{"formula": "hexagonal diamond elemental silicon", "sg": "No. 194", "case": "+1% uniaxial deformation along [11̄00]", "xc": "PBE0", "theoretical smallest direct gap [eV]": 2.351, "experimental value": "unstrained Si (Fd-3m): smallest direct gap 3.43 eV (0 K, at zone centre)"}
{"formula": "hexagonal Al₃Mn₆TaAs₃", "sg": "No. 187", "case": "-3.6% equibiaxial strain in (0001)", "xc": "WC", "net moment [μB per atom]": 0.83}
{"formula": "rock-salt scandium monoselenide", "sg": "No. 225", "xc": "DFT-PBE", "volume [Å³ per atom]": 20.6, "experimental value": "volume 20.09 Å³/atom (diffraction)"}
{"formula": "orthorhombic GaMn₂CrN", "sg": "No. 25", "xc": "PW91", "remark": "doubtful", "density of states within about 0.4 eV of the Fermi level [states/eV per atom]": 0.938, "spin polarisation near the Fermi level [%]": 0.53, "largest spin moment on one atom [μB]": 1.172}